Calculated properties

Within HLE17, Cu2InAlOSe3 (P1) (remark: doubtful) is found to have a hole effective mass (harmonic mean over directions) of 1.322 m_0.
Zn2Ga2O5 (R3m, No. 160) was studied in r²SCAN+D3(BJ), where its V/N equals 10.8 Å³/atom.
Within optPBE-vdW, Sn2TiTe6 (C2/m, No. 12) is found to have a ΔE_f of -0.28 eV per atom.
Within PBEsol, ZnTaN2 (I4_1/amd, No. 141) is found to have an incompressibility of 269 GPa.
FeSi-type PtAl (+0.75% shear strain between [110] and [001]) was studied in r²SCAN, where its density of states within about 0.2 eV of the Fermi energy equals 0.192 states/eV per atom, its strain energy equals 0.210 meV per atom and its shear stress equals 0.615 GPa.
Within sX-LDA, Sr2AuAs (R-3m, No. 166) is found to have a calculated minimum direct energy gap of 0.698 eV.
AgGaSe2 (Pmn2_1, No. 31) (on the lattice of InGaSe2) was studied in LDA, where its density of states within about 0.4 eV of the Fermi energy equals 0.404 states/eV per atom.
Within PBEsol, SrMgAsBr (P4/nmm, No. 129) (on the lattice of BaMgAsBr) is found to have a one-third of the trace of the high-frequency dielectric tensor of 7.442 and a directionally averaged long-wavelength refractive index of 2.728.
Sc2CSe (P63/mmc) was studied in PBEsol, where its softest optical mode frequency at q = 0 (negative if unstable) equals 108.3 1/cm.
Within r²SCAN, Zr2Co2Ni (Immm, No. 71) is found to have a ΔE_f of -0.21 eV per atom.
In experiments on unstrained As2Se3 (phase not stated), the smallest direct gap is 2.2 eV (single crystal, optical absorption and photoconduction). Within HSE06+D3, As2Se3 (P-3m1, No. 164) (+1.6% biaxial strain in the (0001) plane) is found to have a calculated minimum direct energy gap of 0.968 eV, a strain energy of 4.704 meV per atom and a mean biaxial stress (tension positive) of 2.035 GPa.
Within r²SCAN50+SOC, MgLa2SiO6 (R-3) is found to have a calculated E_g of 8.70 eV.
Within HSE06, SrO2 (C2/c, No. 15) (-2.25% biaxial strain in the (001) plane) is found to have a calculated minimum direct energy gap of 5.465 eV.
Within PET-OMat-S+D3(BJ) (machine-learned potential), AgCu2PS4 (I-42m, No. 121) is found to have a V/N of 17.9 Å³/atom.
Within PBEsol, RbCdTlCl6 (P312, No. 149) is found to have a softest optical mode frequency at q = 0 (negative if unstable) of 43.06 1/cm, a one-third of the trace of the high-frequency dielectric tensor of 3.035 and a directionally averaged long-wavelength refractive index of 1.742.
Hf4NbWAl6 (C2/m) was studied in PET-OMat-S (machine-learned potential), where its ΔE_f equals -0.27 eV per atom.
LiSrRhF6 (P312, No. 149) was studied in HISS, where its elastic stiffness c33 equals 92.12 GPa, its elastic stiffness c44 equals 39.96 GPa, its isotropic Poisson ratio (VRH) equals 0.314, its longitudinal wave velocity of the polycrystalline aggregate equals 4.838 km/s, its isotropic aggregate V_S equals 2.518 km/s and its θ_D from elastic constants equals 349.0 K.
Sc2Al2AsS3 (Imm2, No. 44) was studied in HSE12, where its calculated E_g equals 0.00 eV.
Within PBEsol, KIrTe2 (P6_3/mmc, No. 194) is found to have a hole effective mass (harmonic mean over directions) of 0.645 m_0, a Voigt–Reuss–Hill shear modulus of 23.37 GPa, a Hill-averaged Young's modulus of 60.23 GPa, an elastic stiffness c11 of 111.4 GPa and an elastic stiffness c12 of 43.10 GPa.
As measured, unstrained Ni3Sn (P63/mmc) has a volume of 12.89 Å³/atom (diffraction). Ni3Sn (P6_3/mmc, No. 194) (-1.2% uniaxial strain along [1-100]) was studied in r²SCAN+SOC, where its V/N equals 12.5 Å³/atom.
When unstrained ZnS (2H, P63mc) is measured, the band gap is 3.91 eV (2 K, gap at Gamma). wurtzite ZnS (+1.5% uniaxial strain along [1-100]) was studied in TASK, where its calculated minimum direct energy gap equals 3.871 eV.
Nb4Rh (I4/m, No. 87) was studied in PBEsol+DMFT, where its calculated E_g equals 0.00 eV.
Within MS-PBEl, Ti2NbAl5 (Pmmm) is found to have a V/N of 16.2 Å³/atom.
Ga6P3SbAs2 (Cm, No. 8) was studied in r²SCAN+D3(BJ)-ATM, where its ΔE_f equals -0.40 eV per atom.